DFT results

* DyCrGeO5 (C2/c): DFT-r2SCAN (remark: 4f moments left out) total magnetic moment per atom 0.0 μ_B/atom
* Mn2TiTe4 (C2/m): DFT-r2SCAN total magnetic moment per atom 1.4 μ_B/atom
* SnTeO₄ (#63): r2SCAN+rVV10 total magnetic moment per atom 0.0 μ_B/atom
* Cs₄NaPbNS₃ (#12): DFT-r2SCAN total magnetic moment per atom 0.0 μ_B/atom
* AuNO₃ (#63): DFT-r2SCAN total magnetic moment per atom 0.0 μ_B/atom
* Sr₂CrOsO₆ (#164): r2SCAN+U total magnetic moment per atom 0.0 μ_B/atom [measured: Sr2CrOsO6 (R-3): saturation moment per atom = 0.022 μB (polycrystal, 4.5 K, vibrating-sample magnetometry up to 35 T)]
* TcO₃ (#191): DFT-r2SCAN (remark: the magnetic order is undecided) total magnetic moment per atom 0.1 μ_B/atom
* Zn3O2Te (Cmc21): r2SCAN+rVV10 total magnetic moment per atom 0.0 μ_B/atom
* HfGe₂N₄ (#10): DFT-r2SCAN total magnetic moment per atom 0.0 μ_B/atom
* KNi₅Cu₃ (#143): DFT-r2SCAN (remark: the magnetic order is undecided) total magnetic moment per atom 0.4 μ_B/atom
* Sc₄Si₃ (#14): DFT-r2SCAN (remark: the magnetic order is undecided) total magnetic moment per atom 0.1 μ_B/atom
* KCo₃Os₄O₁₂ (#204): DFT-r2SCAN total magnetic moment per atom 0.0 μ_B/atom
* V7Ni (Pm-3): DFT-r2SCAN (remark: the magnetic order is undecided) total magnetic moment per atom 0.2 μ_B/atom
* Mg3InN3 (Ima2): DFT-r2SCAN total magnetic moment per atom 0.0 μ_B/atom
* AlSi₄C₄N (#156): DFT-r2SCAN total magnetic moment per atom 0.0 μ_B/atom
* YGeO₃ (#14): DFT-r2SCAN total magnetic moment per atom 0.0 μ_B/atom